Computed values

formula; space group; system; method; remark; result; measured
orthorhombic ordered Sn2CdTe2.5S0.5; Cmmm; -; HSE06 hybrid DFT; doubtful: the cell and its end members may not have kept one structure; mixing energy relative to Sn2CdS3 and Sn2CdTe3 in the I4/mmm structure 20.05 meV atom⁻¹; -
Ni3Ti-type TiPd3; -; -; r2SCAN+SOC; -; mean atomic volume 14.8 A^3/atom; TiPd3 (Pm-3m): volume = 13.94 Å³/atom (diffraction)
tetragonal MgTiCu4; P4/mmm; neutral titanium on the copper site (Ti_Cu) (9-fold site), 24-atom cell; DFT (PBEsol); doubtful; total magnetic moment per cell 2.722 Bohr magnetons; -
Pt2Si; P31m; Nb substituting for Pt (4-fold site), 1 in 18; PET-OMat-S (machine-learned potential); -; substitutional energy 1.23 eV; -